DFT results

LiGdZn2Ge2 [P6_3/mmc, #194]
functional: r2SCAN meta-GGA
volume: 18 Å³/atom

Ti2SnC MAX phase
functional: r2SCAN meta-GGA
volume: 15 Å³/atom

YCl3 [C2/m, #12]
functional: r2SCAN+rVV10
volume: 30 Å³/atom
experimental value: volume = 31.05 Å³/atom (diffraction)

Sr4Mo4O11 [P4/mmm]
functional: r2SCAN meta-GGA
volume: 13 Å³/atom

Mg2Ni2H5 [P4/mmm, #123]
functional: DFT (PBEsol)
volume: 8 Å³/atom

Ca2CoRu3Ge4 [P-4m2, #115]
functional: r2SCAN meta-GGA
volume: 18 Å³/atom

Ti2VO4 [Cc, #9]
functional: HSE06 hybrid DFT
volume: 11 Å³/atom

tetragonal BaMoO4
functional: r2SCAN+U
volume: 17 Å³/atom
experimental value: volume = 16.67 Å³/atom (298 K, diffraction)

Ba3InAs3 [Pnma]
functional: r2SCAN+rVV10
volume: 33 Å³/atom
experimental value: volume = 32.86 Å³/atom (diffraction)

Ba(OH)Br [Pnma, #62]
functional: r2SCAN meta-GGA
volume: 22 Å³/atom

Zr2Mn3Ni [R-3m, #166]
functional: r2SCAN meta-GGA
volume: 16 Å³/atom

CaGeN [P4/nmm, #129]
functional: r2SCAN+rVV10
volume: 16 Å³/atom

Fe3Al [Fm-3m]
functional: r2SCAN meta-GGA
volume: 12 Å³/atom

Ti4PdCu [Cmmm]
functional: r2SCAN meta-GGA
volume: 16 Å³/atom

CaH2 [Fm-3m]
functional: r2SCAN meta-GGA
volume: 13 Å³/atom
experimental value: CaH2 (Pnma): volume = 12.25 Å³/atom (150 K, diffraction)

half-Heusler LiAlSi
functional: r2SCAN meta-GGA
volume: 17 Å³/atom
experimental value: volume = 17.38 Å³/atom (diffraction)